First-principles data

Task: estimate the GGA-PBE result for ordered AlAs0.75Sb0.25 [#160] (-2% biaxial strain in the (0001) plane).
Answer: cell parameter a 4.058 Å, lattice parameter c 41.05 Å, crystallographic density D_x 3.867 g/cm^3, average nearest-neighbour interatomic distance 2.495 Å, minimum first-shell coordination distance d_min of Sb 2.586 Å and first-shell Sb bond distance (max.) 2.676 Å

Q: What does MACE-MPA-0 (machine-learned potential) give for Sn9Ge3O16 [C222]?
A: The K_0 is 61 GPa.

Task: estimate the GGA-PBEsol result for PbCsBr2I [#74] (Imma order).
Answer: crystallographic density D_x 4.832 g/cm^3, average nearest-neighbour interatomic distance 3.229 Å, cell parameter a 8.588 Å, unit-cell parameter b 11.72 Å and lattice parameter c 8.564 Å

Q: What does GGA-PBE give for L12 Pd3Fe?
A: The mean density of states in a window of roughly ±0.2 eV centred on E_F is 0.851 states/eV per atom, the Fermi-surface average of v_F is 3.091 10⁵ m/s, the electron spin polarization in an energy window around E_F is -46.51 % and the largest single-site spin moment (m_max) is 3.200 μ_B.
Measurements on it find an ordered moment of 3.1 μB (Cu3Au type, for Fe, atomically ordered, neutron diffraction).

Q: What does GW (G0W0@LDA) give for HCl [#107] (at 3 GPa)?
A: The computed energy gap is 7.7 eV.

Q: What does GGA-PBE give for ordered Ga0.75Al0.25N [#8]?
A: The computed min. direct gap is 2.607 eV.
Experiment gives Ga0.75Al0.25N (alloy, P63mc) a band gap of 3.95 eV (film, 106 nm, 300 K, spectroscopic ellipsometry).

Q: What does GGA-PBE give for ordered Sn0.5Ge0.5O2 [#113]?
A: The total energy with respect to the Cmmm-ordered phase is -9.398 meV per atom.

Task: estimate the GGA-PBE result for Ni3CoSi8 [#65].
Answer: cell volume per atom 13 Å^3/atom